Calculated properties

Ga8 S3 Te12 in C2/c by r²SCAN+rVV10 -> bulk modulus K 30 GPa
LuGa3(NO2)4(NO3)16 in I-4, (100) surface by r²SCAN+rVV10 -> specific surface energy 0.23 J/m²
VO₂(M1) by r2SCAN meta-GGA -> atomic volume 9.7 Å^3/atom; vs experimental value: volume = 9.84 Å³/atom (diffraction)
SrPd2Zn2 in I4/mmm by r²SCAN+rVV10 -> bulk modulus K 84 GPa